DFT results

Experimentally, BaZrO3 (Pm-3m) has a formation enthalpy of -1780 kJ/mol (298 K, Barin's thermochemical tables). According to HSE, cubic BaZrO₃ (Pm3̄m) has a ΔEf of -3.42 eV per atom.
At the HSE level, CaMgV₂O₇ (C2) shows a ΔEf of -2.75 eV per atom.